Compound	Space group	System	Functional	Remark	Result	measured
Ru$_2$Si	Pnma	(001) surface plane	DFT-r2SCAN	-	WF 4.62 eV	-
CH2Cl2	-	-	r2SCAN-D4	-	U$_{latt}$ 41.5 kJ/mol; ρ$_{calc}$ 1.78 g/cm³	-
ErOs3B2	P6/mmm	compare: mixture	RPBE	4f levels left out	bandgap computed using the RPBE functional 0.00 eV	-
Ba incorporated in a layer of Ga$_{21}$In$_{15}$N$_{36}$ 800 nm thick with a dopant density of 4e17 per cm³	-	-	VASP (PBE+U)	-	level position in the gap, E$_t$ − E$_{VBM}$ 0.9892 eV; log10(τ$_{SRH}$) -9.08 s; V$_{oc}$ 1.35 V	-
Ni$_4$SrY	F$\bar{4}$3m	-	DFT-r2SCAN	-	maximum local magnetic moment 0.07 μ_B; μ$_{0M}$ 0.03 T; magnitude of the spin polarization at the Fermi level 18 %	-
Al2O3: the α-Al2O3(0001) surface with 2 Cl and 2 H added, and 1 O removed, structure 5be024	-	-	our DFT code (PBEsol)	-	E − E$_{initial}$ -0.95 eV	-
AuLi$_2$Pd	Fm$\bar{3}$m	(110) surface plane	DFT-r2SCAN	-	WF 3.74 eV	-
H$_2$N-Si-NH-Si-Br dimer configuration	-	-	VASP (PBE, initial state)	-	2p core-level shift (CLS) of the right-hand silicon atom 0.94 eV	-
Cl–Si–Si–Br surface dimer under +1% strain	-	-	DFT-PBE	-	combined strain and steric hindrance energy 0.08 eV per dimer; ionization energy 5.51 eV	-
YAlO3	R-3c	-	r2SCAN+rVV10	-	calculated direct gap E$_g$^dir 5.69 eV	-
TlTeF5	Pnma	-	r2SCAN+rVV10	-	STH binding energy 0.99 eV; single-particle level of the hole polaron measured from the VBM 2.70 eV	-
NiSi$_2$Tb	Cmcm	-	DFT-r2SCAN	-	V/N 16.2 A^3/atom	volume 16.24 Å³/atom (diffraction)
ordered Ba$_{0.5}$Ca$_{0.5}$NiSi	Pmc2$_1$	-	DFT-r2SCAN	-	E$_{form}$ -0.53 eV/atom	-
Li2PtGa	F-43m	(331) surface	r2SCAN+rVV10	-	surface energy σ 1.13 J/m2	-
GaGe$_2$PtTh	I4mm	(100) surface plane	r2SCAN+rVV10	-	WF 4.07 eV	-
anti-CdCl2-type cesium oxide	R$\bar{3}$m	gap: HSE06, wavelength: 589, thickness: 500	PBE with spin-orbit coupling, by independent particles and with the shift to HSE06's gap, at long wavelengths	-	zero-frequency IPA refractive index n(0) including spin–orbit interaction 2.06; static-limit birefringence Δn(0) at the independent-particle level (SOC included) 0.001	-
Si: the Si(001) surface with 1 B and 2 Si added, structure e9df77	-	-	DFT-r2SCAN	-	E − E$_{initial}$ -3.27 eV	-
orthorhombic lithium gallium selenide	-	-	DFT-r2SCAN	-	high-frequency dielectric constant ε$_∞$ (r2SCAN) 5.30	-
HfO$_4$Pb	P$\bar{4}$2$_1$m	-	r2SCAN+rVV10	-	crystal density 9.43 g/cm³; E$_{coh}$ 5.92 eV/atom	-
CdLu$_2$Se$_4$	P2/c	(010) surface plane	r2SCAN+rVV10	-	surface energy σ 0.31 J/m2	-
2H-copper indium oxide	-	-	DFT-r2SCAN	-	total magnetic moment per atom 0.00 μB per atom	-
Rh3In/Os(0001) at −2% strain, 150 °C, 10000 Pa	-	-	our DFT code (PBE)	-	lowest ΔE for place exchange with the second layer 1.06 eV; activation barrier for the O + H reaction 0.98 eV; log10 of the time to clean the surface in seconds -2.64	-
sodium orthoborate	P2$_1$/c	-	r2SCAN+rVV10	-	calculated band gap 4.12 eV	-
Re$_2$Y	P6$_3$/mmc	(10$\bar{1}$0) surface plane	DFT-PBE	-	surface energy σ 2.03 J/m2	-